Computed values

crystal, symmetry, system, theory, result, measured
Ga2YN3, #156, "neutral N interstitial (N(i)), supercell size: 24 atoms", HSE06 hybrid DFT, theoretical maximum gap around the Fermi energy 1.435 eV; theoretical HOMO-LUMO gap 1.435 eV; total spin moment per cell 1 μB; largest local magnetic moment (spin contribution) 0.308 μB, -
Ga2Al2SnO8, C2/m, "Cl substituting for O (site 2 of 4), 2.5% Cl", DFT (PBEsol), theoretical maximum gap around the Fermi energy 2.645 eV; theoretical HOMO-LUMO gap 0.000 eV, -
AlGa4PAs4, #1, -, HSE06 hybrid DFT, theoretical maximum gap around the Fermi energy 1.413 eV; theoretical HOMO-LUMO gap 1.413 eV, -
Zn6SSe3Te2, #156, -, HSE06@PBE, theoretical maximum gap around the Fermi energy 1.119 eV; theoretical HOMO-LUMO gap 1.119 eV, -
Ca4Te3Se, Pm-3m, "Bi substituting for Ca (next to 2 Se and 4 Te), 6.25% Bi", RPBE, theoretical maximum gap around the Fermi energy 1.203 eV; theoretical HOMO-LUMO gap 0.361 eV, -
ZrLi2TeO6, #146, "substitutional Se impurity at the Te site (Se(Te)), sublattice concentration 1/4", HSE06 hybrid DFT, theoretical maximum gap around the Fermi energy 3.970 eV; theoretical HOMO-LUMO gap 3.970 eV, undoped ZrLi2TeO6 (R3): band gap 4.08 eV
B2NP, #156, "neutral B vacancy (V(B)) (4-fold site), supercell size: 36 atoms", GFN1-xTB (tight binding), theoretical maximum gap around the Fermi energy 0.711 eV; theoretical HOMO-LUMO gap 0.000 eV, -
Hf3N2O3, #63, "substitutional Y impurity at the Hf site (Y(Hf)) (next to 2 N and 4 O), sublattice concentration 1/12", DFT (PBEsol), theoretical maximum gap around the Fermi energy 3.297 eV; theoretical HOMO-LUMO gap 0.000 eV, -
GeBi2Te4, -, "substitutional S impurity at the Te site (S(Te)) (next to 3 Bi) in a sheet, sublattice concentration 1/16", r2SCAN meta-GGA, theoretical maximum gap around the Fermi energy 0.494 eV; theoretical HOMO-LUMO gap 0.494 eV, -
β-Si3N4, P63/m, "neutral Si vacancy, 28-atom cell", HSE06 hybrid DFT, theoretical maximum gap around the Fermi energy 4.160 eV; theoretical HOMO-LUMO gap 0.000 eV; total spin moment per cell 2.001 μB; largest local magnetic moment (spin contribution) 0.778 μB, undoped Si3N4 (amorphous): band gap 5.0 eV (298 K)
PdPtSe2S2, #14, -, DFT-LDA, theoretical maximum gap around the Fermi energy 0.219 eV; theoretical HOMO-LUMO gap 0.219 eV, -
ZnHgS2, #8, -, PBE0@PBE, theoretical maximum gap around the Fermi energy 2.316 eV; theoretical HOMO-LUMO gap 2.316 eV, -